First-principles data

Crystal & Space group & Case & Method & Remark & Formation energy [eV/atom] & expt. \\
\hline
NbCo₆Ge₃Si₃ & P6mm, no. 183 & - & MACE-MPA-0 (machine-learned potential) & - & -0.34 & - \\
Sc₃YAlN₅ & R3m, no. 160 & - & DFT-LDA & doubtful: it includes the strain energy of another functional's geometry & -2.02 & - \\
La₂YAlO₆ & P3m1, no. 156 & - & DFT (PBEsol) & - & -3.14 & - \\
In₃NPAs & Imm2, no. 44 & - & PET-OMAD-S (machine-learned potential) & - & 0.00 & - \\
ordered InTe₀.₂₅Se₀.₆₂₅S₀.₁₂₅ & Pm, no. 6 & - & PBE+D3(BJ) & - & -0.42 & - \\
Gd2O3 & P-4m2 & - & SevenNet-l3i5 (machine-learned potential) & - & -3.27 & Gd2O3 (C-type cubic (bixbyite), Ia-3): formation enthalpy -1830 kJ/mol (298 K) \\
TiTaSi₄ & P2₁/m, no. 11 & P21/m ordered phase, 33% dissimilar pairs & vdW-DF-C09 & doubtful: it includes the strain energy of another functional's geometry & -0.49 & - \\
Sc3InN4 & Cmmm & - & DFT (PBE) & doubtful: it includes the strain energy of another functional's geometry & -1.33 & - \\
Fe₄Co₃Pt & P4/mmm, no. 123 & - & PET-OMat-S (machine-learned potential) & - & -0.06 & - \\
Au₅Sb & R32, no. 155 & - & DFT (PBE) & - & 0.03 & - \\
Hf₄VC₅ & R-3m, no. 166 & - & DFT (PBEsol) & - & -0.86 & - \\
Hf₃SnS₈ & I-42m, no. 121 & - & SevenNet-l3i5 (machine-learned potential) & - & -1.07 & - \\
Nb₃TaCN₃ & Pmm2, no. 25 & - & DFT (PBE) & - & -0.90 & - \\
RuCoNi₂ & Cc, no. 9 & - & SevenNet-l3i5 (machine-learned potential) & - & 0.09 & - \\
SrAl₂TiO₆ & P4/mmm, no. 123 & - & r2SCAN meta-GGA & - & -2.88 & - \\
TaNbMo2 & C2/m & - & DFT (PBE) & doubtful: it includes the strain energy of another functional's geometry & -0.08 & - \\
HfNbN₂ & P-6m2, no. 187 & - & DFT (PBE) & - & -1.34 & - \\
Ag4Br3Cl & Pm-3m & - & PET-MAD-S 1.6 (machine-learned potential) & - & -0.56 & - \\
Zr₂HfCN₂ & I4/mmm, no. 139 & - & SCAN & doubtful: it includes the strain energy of another functional's geometry & -1.74 & - \\
cubic LN & - & - & r2SCAN meta-GGA & doubtful: it includes the strain energy of another functional's geometry & -2.51 & LiNbO3 (rhombohedral, R3c): formation enthalpy -1342 kJ/mol, or -2.782 eV/atom (powder, 298 K, oxide melt solution calorimetry with thermochemical cycle) \\
Ni3Fe & P2/m & - & PET-OMat-S (machine-learned potential) & - & -0.04 & - \\
HfVO₄ & P-4m2, no. 115 & - & DFT (PBEsol) & - & -2.87 & - \\
AsGa₂AlSb₄ & P-4m2, no. 115 & - & DFT-LDA & - & 0.06 & - \\
Sc2YN3 & Immm & - & r2SCAN meta-GGA & doubtful: it includes the strain energy of another functional's geometry & -2.10 & - \\